VPb2O4 (I4/mmm); optB86b-vdW; magnetic moment 0.14 μB per atom
NiMn2Si (I4/mmm); MGGAC (remark: doubtful); magnetic moment 0.76 μB per atom
Cs2CuTlF6 (Fm-3m); MS1; magnetic moment 0.20 μB per atom
Pt18Fe4CrV (I4/mmm), -0.8% biaxial strain in the (001) plane; DFT-PBEsol (remark: not the ground state); magnetic moment 0.89 μB per atom
Pt3Co (Pm-3m), +2% biaxial strain in the (110) plane; vdW-DF-cx; magnetic moment 0.70 μB per atom; vs measured: unstrained Co0.25Pt0.75 (Pm-3m): saturation moment per atom = 0.61 μB
VAu4 (C2/m); DFT-PBEsol; magnetic moment 0.00 μB per atom; vs measured: VAu4 (Ni4Mo type, I4/m): saturation moment per atom = 0.184 μB
PtCo6Ni (P-6m2); PBEsol+SOC; magnetic moment 1.35 μB per atom
fct PtCo; DFT-r2SCAN; magnetic moment 1.26 μB per atom; vs measured: net moment = 1.2 μB/atom